{"formula": "ordered In₀.₅Ga₀.₅P₀.₅Sb₀.₅", "sg": "R3m", "xc": "r²SCAN+D3(BJ)-ATM", "atomic volume [A^3/atom]": 27.0}
{"formula": "α-Al", "xc": "SevenNet-0 (machine-learned potential)", "θD from elastic constants [K]": 377.2, "experimental value": "Debye temperature 428 K (compiled low-temperature limit)"}
{"formula": "HgS", "sg": "P3₁21", "xc": "GGA-PBEsol", "atomic volume [A^3/atom]": 20.6, "experimental value": "volume 23.55 Å³/atom (diffraction)"}
{"formula": "NbMo3C2N2", "sg": "Pm", "case": "-2.4% biaxial strain in the (010) plane", "xc": "BLYP", "electronic DOS in a window of about ±0.2 eV centered on the Fermi energy [states/eV per atom]": 0.324, "strain energy [meV atom⁻¹]": 27.99, "average of the two in-plane principal stresses (tension taken as positive) [GPa]": -16.99}
{"formula": "ordered Ge₀.₂₅Si₀.₇₅", "sg": "R3m", "case": "under uniaxial strain of +2.4% in the [0001] direction, other dimensions fixed", "xc": "GGA-PBEsol", "hole effective mass mh* harmonically averaged over directions [m0]": 0.193, "strain energy [meV atom⁻¹]": 6.453, "tension-positive uniaxial stress [GPa]": 4.175}
{"formula": "AlY₂ScO₆", "sg": "R3", "xc": "DFT-LDA", "remark": "doubtful: it includes the strain energy of another functional's geometry", "enthalpy of formation [eV/atom]": -3.67}
{"formula": "GaB₂N₂P", "sg": "P3m1", "case": "constrained to the AlB₂N₂P lattice", "xc": "GGA-PBEsol", "hole effective mass mh* harmonically averaged over directions [m0]": 0.372}
{"formula": "NbFeSb", "sg": "F-43m", "xc": "GW (G₀W₀@LDA)", "computed smallest direct gap [eV]": 0.806}
{"formula": "PbCd4S5", "sg": "I4/mmm", "xc": "PET-MAD-S 1.6 (machine-learned potential)", "atomic volume [A^3/atom]": 21.5}
{"formula": "rhombohedral BaTiO3", "sg": "R3m", "case": "+3% biaxial strain in the (0001) plane", "xc": "GGA-PBE", "lattice parameter a [Å]": 5.921, "c-axis length [Å]": 7.058, "volumetric mass density [g/cm^3]": 5.422, "mean distance to the closest neighbouring atom [Å]": 2.053, "shortest bond length from O to its first coordination sphere [Å]": 1.863, "maximum first-shell O–neighbour separation r_max [Å]": 1.863, "experimental value": "unstrained BaTiO3 (R3m): a = 5.654, c = 6.954 Å (diffraction); unstrained BaTiO3 (phase II): density 6.02 g/cm³ (calculated density, as from X-ray cell)"}
{"formula": "Nb₂VHfN₄", "sg": "P2/m", "case": "+1.6% (100) biaxial strain", "xc": "DFT-LDA", "maximum first-shell Hf–neighbour separation r_max [Å]": 2.170, "strain perpendicular to the (100) plane [%]": -1.645}
{"formula": "Ba4Cr3SnO12", "sg": "C2/m", "xc": "PBE+U", "lattice parameter a [Å]": 9.847, "lattice parameter b [Å]": 5.698, "c-axis length [Å]": 9.851, "conventional unit-cell parameter β [degrees]": 109.3}